Calculations on fcc Pt with DFT (PBEsol) yield an average volume per atom of 15.0 Å³ per atom. As measured, it has a volume of 15.08 Å³/atom (diffraction).